Simulation summary

According to r2SCAN meta-GGA, PbSnHg$_2$As$_4$ in I-42m, tetragonal has a frequency of the lowest Γ-point optical mode (negative values denote imaginary frequencies) of 11.00 cm^-1.
At the r2SCAN meta-GGA level, Zn$_3$Cd$_3$SeTe$_5$ in P3m1, trigonal shows a formation energy from the elements of -0.56 eV/atom.
According to PET-OMat-S (machine-learned potential), Ag2GeSe2Te in Cmc21 has a V/N of 28.5 Å³/atom.
At the HSE06 hybrid DFT level, IrRuMoO$_6$ in P3m1, trigonal shows a single-crystal elastic constant C44 of 157.7 GPa and a max. atomic spin moment m$_s$ of 1.403 μB.
According to DFT-LDA, Ba2AsCl in R-3m (on the lattice of Ba2PCl) (remark: doubtful) has a static relative permittivity of 17.7.
At the MACE-MPA-0 (machine-learned potential) level, In$_3$Pd$_2$ in P-3m1, trigonal shows a V/N of 20.6 Å³/atom.
At the EAM (force field) level, Pd$_5$Mg in Cmmm, orthorhombic (under 4.5 GPa) (remark: without LO-TO splitting) shows a highest optical phonon frequency at Γ of 367 cm^-1.
At the DFT (PBEsol) level, BiIn$_2$AgI$_6$ in R3, rhombohedral shows a V/N of 39.5 Å³/atom.
At the HSE06 hybrid DFT level, Zr$_2$MgGe in P4/mmm, tetragonal shows a V/N of 19.7 Å³/atom.
At the DFT (PBEsol) level, Ga$_2$Ru in Fddd, orthorhombic (+2% equibiaxial strain in (100)) shows a computed band gap of 0.00 eV. As measured, unstrained Ga2Ru (Fddd) has an optical gap of 0.85 eV (298 K).
According to SevenNet-0 (machine-learned potential), TaScN$_2$O in Ima2, orthorhombic (remark: doubtful; without LO-TO splitting) has a highest optical phonon frequency at Γ of 791 cm^-1.
At the r2SCAN meta-GGA level, SnCd$_2$LaGe in I4mm, tetragonal shows a phonon resistivity ρ$_{ph}$ perpendicular to c at T = 300 K of 48.91 μΩ·cm, a c-axis resistivity due to electron-phonon scattering at 300 K of 25.65 μΩ·cm, a total EPC strength λ of 0.662 and an electronic mean free path at T = 300 K of 5.655 nm.
According to optB88-vdW, NaCl-type gallium(II) telluride (+2.25% equibiaxial strain in (001)) has a V/N of 26.9 Å³/atom. In experiments on unstrained GaTe (C2/m), the volume is 29.94 Å³/atom (diffraction).
According to TPSS, CrB-type ScSi in Cmcm (-3% uniaxial strain along [010], other dimensions held) has a computed band gap of 0.00 eV. Experimentally, unstrained ScSi (Cmcm) has a band gap of 0 eV (metallic, no gap).
At the DFT (PBEsol) level, Y$_6$P$_3$Te$_2$S in C2/m, monoclinic shows a speed of sound (longitudinal, polycrystalline) of 5.327 km/s, a speed of sound (shear waves, polycrystal) of 3.106 km/s and a Debye temperature (elastic) of 356.8 K.
According to PET-OMat-S (machine-learned potential), yavapaiite-type HfBaP$_2$O$_8$ (-0.75% [001] uniaxial strain) has a V/N of 15.4 Å³/atom.